SnH4 [C2/c], at 3 GPa by HSE06+D3 → lattice constant a 8.254 Å, lattice constant b 4.045 Å, lattice constant c 8.250 Å, density 3.527 g/cm³, mean distance to the nearest neighbour 1.699 Å, shortest distance from H to its first shell of neighbours 1.698 Å [experimental value: SnH4 (C2/c): a = 8.874, b = 4.547, c = 8.757 Å (5 K, neutron powder diffraction, on the paper's own axes)]
rhombohedral Li7O6Ta [R3, No. 146], under biaxial strain of -1.2% in the (0001) plane by r²SCAN → lattice constant a 5.450 Å, lattice constant c 14.70 Å, density 4.290 g/cm³, mean distance to the nearest neighbour 1.897 Å, shortest distance from Ta to its first shell of neighbours 1.984 Å, longest distance from Ta to its first shell of neighbours 2.023 Å
rhombohedral ordered Cd0.2Hg0.6Zn0.2Te [R3m, No. 160] by r²SCAN → lattice constant a 4.582 Å, lattice constant c 56.19 Å, density 6.914 g/cm³, mean distance to the nearest neighbour 2.783 Å
monoclinic ordered Zr0.5Ti0.5MoSi2 [Pm, No. 6] by r²SCAN → lattice constant a 4.952 Å, lattice constant b 4.009 Å, lattice constant c 6.091 Å, density 6.094 g/cm³, mean distance to the nearest neighbour 2.540 Å, β of the conventional cell 92.68 °
4H-SZn [P63mc, No. 186], at 7.5 GPa by HSE (remark: doubtful: the cell may not be fully relaxed) → lattice constant a 3.724 Å, lattice constant c 12.20 Å, density 4.417 g/cm³, mean distance to the nearest neighbour 2.282 Å, shortest distance from Zn to its first shell of neighbours 2.282 Å, longest distance from Zn to its first shell of neighbours 2.286 Å [experimental value: SZn (4H, P63mc) at ambient pressure: a = 3.81, c = 12.46 Å; SZn (α, P63mc) at ambient pressure: density 4.087 g/cm³]
NbMo [Cmm2] by r²SCAN → lattice constant a 3.213 Å, lattice constant b 4.584 Å, lattice constant c 13.60 Å, density 9.391 g/cm³, mean distance to the nearest neighbour 2.740 Å
tetragonal Ni6WZn [P4/mmm, No. 123], under biaxial strain of +2% in the (001) plane by r²SCAN → lattice constant a 3.646 Å, lattice constant c 6.890 Å, density 10.90 g/cm³, mean distance to the nearest neighbour 2.504 Å, shortest distance from Ni to its first shell of neighbours 2.500 Å, longest distance from Ni to its first shell of neighbours 2.578 Å
tetragonal AgAlNi2O4 [I-42m, No. 121], under biaxial strain of +2.4% in the (110) plane by r²SCAN → lattice constant a 4.860 Å, lattice constant c 7.985 Å, density 5.578 g/cm³, mean distance to the nearest neighbour 1.878 Å, shortest distance from Ag to its first shell of neighbours 2.300 Å, longest distance from Ag to its first shell of neighbours 2.345 Å
tetragonal Al2FeRh3 [P4/mmm, No. 123] by r²SCAN → lattice constant a 2.976 Å, lattice constant c 8.988 Å, density 8.731 g/cm³, mean distance to the nearest neighbour 2.574 Å, shortest distance from Fe to its first shell of neighbours 2.599 Å, longest distance from Fe to its first shell of neighbours 2.599 Å
tetragonal Al6CaPd [P4/mmm, No. 123], under biaxial strain of -1.6% in the (001) plane by r²SCAN → lattice constant a 4.167 Å, lattice constant c 8.755 Å, density 3.368 g/cm³, mean distance to the nearest neighbour 2.634 Å, shortest distance from Pd to its first shell of neighbours 2.550 Å, longest distance from Pd to its first shell of neighbours 2.550 Å
trigonal AlCNbTi [P-3m1, No. 164] by r²SCAN → lattice constant a 3.078 Å, lattice constant c 13.87 Å, density 5.247 g/cm³, mean distance to the nearest neighbour 2.329 Å
B2 CuSc [Pm-3m, No. 221] by GGA-PBEsol → lattice constant a 3.213 Å, density 5.432 g/cm³, mean distance to the nearest neighbour 2.783 Å, mean distance from Cu to its 8 nearest neighbours 2.783 Å [experimental value: a = 3.256 Å (CsCl type, 298 K)]
tetragonal B2NP [P-4m2, No. 115], +2% axial strain in the [001] direction by r²SCAN → lattice constant a 2.891 Å, lattice constant c 4.219 Å, density 3.136 g/cm³, mean distance to the nearest neighbour 1.744 Å, shortest distance from B to its first shell of neighbours 1.693 Å, longest distance from B to its first shell of neighbours 1.897 Å
rhombohedral AsCdISr [R-3m, No. 166], under biaxial strain of -1% in the (0001) plane by r2SCAN+D3(BJ) → lattice constant a 4.463 Å, lattice constant c 44.29 Å, density 5.240 g/cm³, mean distance to the nearest neighbour 2.962 Å, shortest distance from Cd to its first shell of neighbours 2.720 Å, longest distance from Cd to its first shell of neighbours 2.818 Å
trigonal ordered Ga0.5Al0.5N [P3m1, No. 156], at 9 GPa by GGA-PBEsol → lattice constant a 3.103 Å, lattice constant c 5.022 Å, density 4.945 g/cm³, mean distance to the nearest neighbour 1.882 Å, shortest distance from Al to its first shell of neighbours 1.872 Å, longest distance from Al to its first shell of neighbours 1.879 Å
tetragonal IrW [P4/mmm, No. 123] by r²SCAN → lattice constant a 2.757 Å, lattice constant c 3.916 Å, density 20.98 g/cm³, mean distance to the nearest neighbour 2.757 Å
tetragonal ordered Rb0.5K0.5SrSb [P4mm, No. 99] by r²SCAN → lattice constant a 5.649 Å, lattice constant c 8.495 Å, density 3.329 g/cm³, mean distance to the nearest neighbour 3.400 Å, mean distance from Sr to its 4 nearest neighbours 3.316 Å
ε-Ag3Sn [Pmmn, No. 59], -0.75% axial strain in the [010] direction by r²SCAN (remark: doubtful: the k-mesh, or the interpolation on it, may be too coarse) → lattice constant a 4.830 Å, lattice constant b 5.960 Å, lattice constant c 5.221 Å [experimental value: Ag3Sn (Pmmn): a = 4.78, b = 5.968, c = 5.184 Å (diffraction, on the paper's own axes)]
tetragonal La2MgO6Si [I4/m, No. 87] by r²SCAN → lattice constant a 5.375 Å, lattice constant c 7.649 Å, density 6.406 g/cm³, mean distance to the nearest neighbour 1.967 Å, shortest distance from Si to its first shell of neighbours 1.793 Å, longest distance from Si to its first shell of neighbours 1.796 Å
YSc2InN4 [Pmm2] by r²SCAN → lattice constant a 3.291 Å, lattice constant b 4.661 Å, lattice constant c 6.570 Å, density 5.762 g/cm³, mean distance to the nearest neighbour 2.279 Å, shortest distance from Sc to its first shell of neighbours 2.248 Å
hexagonal CoIrNb [P63/mmc, No. 194], +1.2% axial strain in the [11-20] direction by r²SCAN → lattice constant a 4.229 Å, lattice constant c 5.333 Å, density 13.72 g/cm³, mean distance to the nearest neighbour 2.514 Å, shortest distance from Co to its first shell of neighbours 2.438 Å, longest distance from Co to its first shell of neighbours 2.805 Å
SnCd3SSe3 [R3m], at 0.5 GPa by r²SCAN → lattice constant a 4.030 Å, lattice constant c 39.46 Å, density 6.506 g/cm³, mean distance to the nearest neighbour 2.824 Å, shortest distance from S to its first shell of neighbours 2.761 Å, longest distance from S to its first shell of neighbours 2.780 Å
orthorhombic ordered Sc0.5In0.5N [Pmmn, No. 59], -2% axial strain in the [001] direction by r²SCAN → lattice constant a 3.266 Å, lattice constant b 4.632 Å, lattice constant c 6.319 Å, density 6.523 g/cm³, mean distance to the nearest neighbour 2.248 Å, shortest distance from Sc to its first shell of neighbours 2.214 Å
monoclinic ordered Sc0.25In0.5Ga0.25N [C2/m, No. 12], under biaxial strain of -1.5% in the (010) plane by r²SCAN → lattice constant a 10.42 Å, lattice constant b 3.227 Å, lattice constant c 5.461 Å, density 7.349 g/cm³, mean distance to the nearest neighbour 2.195 Å, shortest distance from Ga to its first shell of neighbours 2.171 Å
orthorhombic AsMg2N3 [Cmc21, No. 36] by r²SCAN → lattice constant a 9.929 Å, lattice constant b 5.746 Å, lattice constant c 5.036 Å, density 3.827 g/cm³, mean distance to the nearest neighbour 1.875 Å
monoclinic ordered K0.5Na0.5InBr2 [P2/m, No. 10] by r²SCAN → lattice constant a 7.856 Å, lattice constant b 4.528 Å, lattice constant c 8.085 Å, density 3.728 g/cm³, mean distance to the nearest neighbour 3.166 Å, β of the conventional cell 108.8 °
monoclinic Ba2CaSnTe4 [P2/m, No. 10] by r²SCAN → lattice constant a 8.244 Å, lattice constant b 4.752 Å, lattice constant c 8.262 Å, density 5.133 g/cm³, mean distance to the nearest neighbour 3.311 Å, β of the conventional cell 109.3 °
trigonal Co3Ni2Ru [P3m1, No. 156] by r²SCAN → lattice constant a 2.537 Å, lattice constant c 12.18 Å, density 9.668 g/cm³, mean distance to the nearest neighbour 2.462 Å
tetragonal AsTiZr [I4/mmm, No. 139], at 15 GPa by r²SCAN → lattice constant a 3.666 Å, lattice constant c 14.48 Å, density 7.303 g/cm³, mean distance to the nearest neighbour 2.636 Å, shortest distance from As to its first shell of neighbours 2.622 Å, longest distance from As to its first shell of neighbours 2.764 Å [experimental value: AsTiZr (La2Sb type, I4/mmm) at ambient pressure: a = 3.793, c = 14.802 Å]
tetragonal As2CdSn [P-4m2, No. 115] by r²SCAN → lattice constant a 4.278 Å, lattice constant c 6.205 Å, density 5.572 g/cm³, mean distance to the nearest neighbour 2.640 Å [experimental value: As2CdSn (chalcopyrite, I-42d): density 5.72 g/cm³]
monoclinic Au2C2N2OS [Pm, No. 6], under biaxial strain of +1% in the (001) plane by HSE06+D3 → lattice constant a 3.656 Å, density 5.295 g/cm³, mean distance to the nearest neighbour 1.446 Å, shortest distance from S to its first shell of neighbours 1.555 Å, longest distance from S to its first shell of neighbours 1.555 Å
tetragonal As2Ir2Sr [I4/mmm, No. 139] by r²SCAN → lattice constant a 4.052 Å, lattice constant c 12.28 Å, density 10.24 g/cm³, mean distance to the nearest neighbour 2.632 Å